DFT results

| compound | symmetry | functional | bulk modulus [GPa] | observed |
|---|---|---|---|---|
| Zr4Ir | I4/m | r²SCAN | 115 | - |
| Zn3BeTe4 | P-43m | r²SCAN | 52 | - |
| B2 Fe6 Ge1 | C2/m | r²SCAN | 180 | - |
| Ag2 Ge1 S2 Te1 | Cmc21 | r²SCAN | 52 | - |
| Bi2 Er6 Mn1 | P-62m | r²SCAN | 58 | - |
| P1 Si1 | P63/mmc | r²SCAN+rVV10 | 42 | - |
| Ta | Im-3m | r²SCAN | 204 | bulk modulus = 196.3 GPa (bcc, polycrystal, 298 K) |
| Ga1 P1 | - | r²SCAN | 88 | bulk modulus = 87.5 GPa (zinc blende, single crystal, single-crystal XRD in diamond anvil cell) |